Simulation summary

r2SCAN gives gallium(III) telluride (Ga2Te3) (space group I41md) ((001) plane strained biaxially by -0.75%) a strain perpendicular to the (001) plane of 0.336 %.

PET-OMAD-S (machine-learned potential) gives As1 Mg4 N6 P1 (space group Cm) a bulk elastic modulus of 143 GPa.

r2SCAN gives C1 Ge3 Si6 (space group Cm) a lattice parameter along the a axis of 12.47 Å, a lattice parameter b of 3.756 Å, a c of 9.222 Å, a theoretical density of 3.520 g/cc, a mean nearest-neighbour (NN) spacing of 2.219 Å and a conventional unit-cell parameter β of 119.5 degrees.

PET-MAD-S 1.6 (machine-learned potential) gives Sc3ZrSb2 (scandium zirconium antimonide) (space group P-4m2) a lowest optical-branch frequency at the BZ center (negative for an imaginary mode) of 85.07 cm^-1.

HSE06 gives BaCa2Br6 (space group P-31m) (-1.2% uniaxial strain along [0001]) a lowest optical-branch frequency at the BZ center (negative for an imaginary mode) of 26.40 cm^-1.

rVV10 predicts that Al2BNP2 (space group Cm) (remark: doubtful: it includes the strain energy of another functional's geometry) has a ΔE_f of -0.61 eV per atom.

r2SCANh gives Be1 F1 H1 (space group I212121) ((100) plane strained biaxially by -3%) a computed minimum direct band gap of 8.033 eV.

LDA predicts that InGa2As3 (indium gallium arsenide) (space group P63mc) (keeping the InGa2P3 lattice) has a computed band gap of 0.46 eV.

HSE12s predicts that SrRh2As2 (strontium rhodium arsenide) (space group P3221) (remark: doubtful) has a computed minimum direct band gap of 0.566 eV.

HSE06 gives intermetallic Ti3RuZnCd (space group I4/mmm) a polycrystalline shear wave velocity of 2.906 km s⁻¹ and a Debye temperature from elastic constants of 383.7 K.

HSE06 predicts that intermetallic Ca4Cu (space group Pm-3m) has a bulk elastic modulus of 21 GPa.

r2SCAN gives Ca2VO4 (space group Fd-3m) a cell volume per atom of 13.2 Å³ per atom.

r2SCAN gives O7 Si2 Sr1 Ti1 (space group Cmcm) (ε = +1.5% along [001], all other strain components zero) a static k value of 9.9.

WC+SOC predicts that intermetallic TiRhPtAu (space group Pmmm) (keeping the ZrRhPtAu lattice) (remark: doubtful: the average over energy may be far from the value at the Fermi level itself, and can even change the other way) has a DOS near E_F (about ±0.2 eV) of 0.464 states/eV per atom.

LDA gives C54 titanium disilicide (space group Fddd) (ε = +2.4% along [100], all other strain components zero) a DOS near E_F (about ±0.2 eV) of 0.375 states/eV per atom.

HSE06 gives BaZrPb2O6 (barium zirconium lead oxide) (space group P4mm) a ΔE_f of -2.08 eV per atom.

Measurements on Zn0.6Mg0.4O (alloy, wurtzite, P63mc) find an optical gap of 4.35 eV (film, 298 K, direct-gap plot, excitonic edge, barrier layer, optical transmittance). MVS gives Mg2Zn3O5 (space group I-4m2) a computed band gap of 2.14 eV.

PBEsol gives Ag2HgGeSe4 (space group I-4) (remark: without LO-TO splitting) a highest phonon wavenumber at q = 0 (without LO–TO splitting) of 246 cm^-1.

In the lab, unstrained CdTe (F-43m) shows a density of 5.85 g/cm³ (300 K). HSE06 predicts that cadmium telluride (CdTe) (ε_[110] = +0.8%, uniaxial) has a theoretical density of 5.623 g/cc, a mean nearest-neighbour (NN) spacing of 2.843 Å, a shortest Te nearest-neighbour distance of 2.843 Å, a distance from Te to its farthest first-shell neighbor of 2.847 Å and a mean ε_trans of -0.261 %.

As measured, unstrained ZnP2 (P41212) has a volume of 19.99 Å³/atom (diffraction). PBEsol predicts that alpha-ZnP2 (space group P43212) (-2.25% uniaxial strain along [001]) has a cell volume per atom of 19.1 Å³ per atom.

r2SCAN predicts that Al4 As2 N1 Sb1 (space group I-4) has an electron effective mass m* of 0.16 m0.

rVV10 predicts that Zr2TiS3H3Br3 (space group Cm) (remark: without LO-TO splitting) has a highest phonon wavenumber at q = 0 (without LO–TO splitting) of 1267 cm^-1.

r2SCAN predicts that ordered Hf0.5Ti0.5Zn (space group P4mm) has a lowest optical-branch frequency at the BZ center (negative for an imaginary mode) of 107.8 cm^-1.

PBEsol predicts that ordered In0.6Al0.4As0.6P0.4 (space group Cm) has a max. Γ phonon freq. (computed cell) of 412.0 cm^-1.